Simulation summary

1. PbCdTe₂ in R3̄m: DFT (r2SCAN) mean atomic volume 31.4 Å³/atom
2. BaSrBi in I4/mmm, +1% biaxial strain in the (001) plane: SevenNet-0 (machine-learned potential) mean atomic volume 43.8 Å³/atom
3. Hf2SeTe3 in P3m1, at 6 GPa: PBE+D3(BJ) mean atomic volume 24.7 Å³/atom
4. CuBiS₂ in P3m1, at 4 GPa: DFT (PBE) mean atomic volume 22.5 Å³/atom; vs experiment: CuBiS2 (Pnma) at ambient pressure: volume 21.81 Å³/atom (diffraction)
5. NbTi₃O₈ in P2/m: DFT (PBEsol) mean atomic volume 10.6 Å³/atom
6. ZnV₂O₆ in C2, +1.5% biaxial strain in the (001) plane: DFT (PBEsol) (remark: doubtful) mean atomic volume 13.6 Å³/atom
7. ordered Si₀.₅Sn₀.₅ in F4̄3m, -1% uniaxial strain along [111]: DFT (PBE) mean atomic volume 27.8 Å³/atom
8. SiGe₂N₄ in P2₁/m: PET-MAD-S 1.6 (machine-learned potential) mean atomic volume 11.6 Å³/atom
9. diamond-cubic Ge in Fd3̄m: GFN1-xTB (tight binding) mean atomic volume 24.4 Å³/atom; vs experiment: volume 22.64 Å³/atom (298 K, diffraction)
10. NaBiS₂ in R3̄m, +1.6% biaxial strain in the (0001) plane: DFT-LDA mean atomic volume 23.4 Å³/atom
11. ordered Hf₀.₅Ti₀.₅O₂ in P4̄m2: AM05 mean atomic volume 10.3 Å³/atom
12. zinc-blende InAs, +1% uniaxial strain along [111]: DFT (r2SCAN) mean atomic volume 28.7 Å³/atom; vs experiment: unstrained InAs (F-43m): volume 27.79 Å³/atom (diffraction)